Calculated properties

trigonal GaAl2 (P-3m1, trigonal), boron at the gallium position (BGa), 1 of 9 replaced / PBEsol / lattice parameter a 2.849 Å / lattice parameter c 7.030 Å / doped-site bond distance d_avg, averaged over the 12 nearest neighbours 2.903 Å / lattice volume change on a per-atom basis -1.052 %
LaBiO2I2, As substituting for Bi in a sheet, 1 in 4 / PBE+rVV10L (remark: doubtful) / ionization potential 6.43 eV
Au3NbSe4 (P-43m) / HSEsol / theoretical band gap Eg 1.20 eV
Ge3Si3N8 (P-6), neutral Si vacancy, 28-atom cell / r2SCAN / total spin magnetic moment of the cell 4 μB
rhombohedral Al2PAs (R3m, rhombohedral), neutral arsenic self-interstitial (As_i), 52-atom supercell, elemental reference states / PET-OMat-S (machine-learned potential) / defect formation energy 3.16 eV
perovskite KMgF3 (Pm-3m), neutral K vacancy, 40-atom cell, from the pure elements / PBEsol (remark: doubtful) / defect formation energy 6.57 eV
cubic Li2IrGa (F-43m, cubic), (110)-oriented surface, 8.4 Å thick layer / PBE / DOS near EF (about ±0.2 eV) 0.438 states/eV per atom
rhombohedral Al3BAs4 (R3m, rhombohedral), (11-20)-oriented surface, 3.8 Å thick layer / HSE06 / electron affinity 3.61 eV
monoclinic Sn2GeSe6 (C2/m, monoclinic), ultrathin sheet, layer number N = 1 / MACE-MPA-0+D3(BJ) (machine-learned potential) / formation energy per atom -0.23 eV per atom
KBBF (KBe2BO3F2), neutral potassium vacancy (VK), supercell of 36 atoms / PBEsol / total spin magnetic moment of the cell 0.963 μB / highest spin magnetic moment among all atomic sites 0.071 μB
GeSi2N4 (Pm), neutral N vacancy (site 3 of 8), 28-atom cell / PBE (remark: doubtful) / total spin magnetic moment of the cell 0.498 μB / highest spin magnetic moment among all atomic sites 0.074 μB
trigonal TaNbVN3 (P3m1, trigonal) / LAK / DOS near EF (about ±0.4 eV) 0.091 states/eV per atom
orthorhombic CoPtGeSi (Pmc21, orthorhombic) / MACE-MPA-0 (machine-learned potential) / lowest ω_opt(Γ) (< 0 if imaginary) 82.60 cm^-1
BaSrBi4O8, ultrathin sheet / PBEsol (remark: doubtful) / electron affinity 2.14 eV
PbCdSSe (R3m), (11-20) surface, 6.3 Å film / PBEsol / ionization potential 5.41 eV
tetragonal Li2Mg3As2S (P4/mmm, tetragonal), germanium at the arsenic position (GeAs), 1 of 8 replaced / revPBE+D3(BJ) (remark: doubtful: it includes the strain energy of another functional's geometry) / substitution energy 1.50 eV
hexagonal La3Y (P63/mmc, hexagonal) / optB86b-vdW / DOS near EF (about ±0.2 eV) 1.825 states/eV per atom
rhombohedral GeBiSbTe4 (R3m, rhombohedral), ultrathin sheet, 2 ML / r2SCAN+rVV10 (remark: doubtful) / ionization potential 4.81 eV
hexagonal WMoS4 (P-6m2, hexagonal), tantalum at the tungsten position (TaW), 1 of 4 replaced / PBE+D3(BJ) / substitution energy -0.62 eV
tetragonal ReNCl4 (I4, tetragonal), sulfur at the nitrogen position (SN), 1 of 4 replaced / rev-vdW-DF2 / total spin magnetic moment of the cell 1 μB / highest spin magnetic moment among all atomic sites 0.310 μB
HfSSe, sheet / PBEsol / electron affinity 5.04 eV
ZnCdO2, thin (110)-oriented layer, approximately 9 Å thick, {100} in cubic notation, with manganese replacing the outermost cadmium / HSE03 (remark: doubtful: this k-mesh is coarse for a metal) / work function φ 4.41 eV
hexagonal Na3Bi (P63/mmc) / HSEsol / theoretical band gap Eg 0.22 eV [experimental value: Na3Bi (P63/mmc): band gap = 0.36 eV (film, 1 layer, 5 K, scanning tunnelling spectroscopy)]
hexagonal Hf3P2S3 (P-62m, hexagonal) / PET-OMat-S (machine-learned potential) / formation energy per atom -1.13 eV per atom
orthorhombic CdHgSe2 (Pmn21, orthorhombic), (110)-oriented surface, 11.4 Å thick layer / PBE / electron affinity 4.81 eV
orthorhombic SrSnS3 (Pnma, orthorhombic), indium at the tin position (InSn), x_In = 25% / PBE (remark: doubtful) / theoretical largest eigenvalue gap in the neighborhood of the Fermi level 0.418 eV
rhombohedral GaAl4Sb5 (R3m, rhombohedral), neutral gallium self-interstitial (Ga_i), 40-atom supercell, elemental reference states / MACE-MPA-0 (machine-learned potential) / defect formation energy 1.17 eV
cubic AlIn3N4 (P-43m, cubic) / PET-OMat-S+D3(BJ) (machine-learned potential) / bulk modulus 142 GPa
hexagonal TaMoS2Te2 (P-6m2, hexagonal), iodine at the tellurium position (ITe), 1 of 8 replaced / PBE / DOS near EF (about ±0.4 eV) 0.493 states/eV per atom
monoclinic IrCo6 (C2/m, monoclinic) / MACE-MPA-0 (machine-learned potential) (remark: without LO-TO splitting) / maximum zone-center phonon frequency (no LO-TO splitting) 221 cm^-1
diamond-cubic Ge (Fd-3m, cubic) / PBE / volume 24.0 Å³ per atom [experimental value: volume = 22.64 Å³/atom (298 K, diffraction)]
orthorhombic AgCuS (Pnma, orthorhombic) / PBEsol / theoretical largest eigenvalue gap in the neighborhood of the Fermi level 0.359 eV / theoretical E_LUMO − E_HOMO 0.359 eV [experimental value: AgCuS (room-temperature orthorhombic (beta), Cmc21): band gap = 0.9 eV (optical diffuse reflectance)]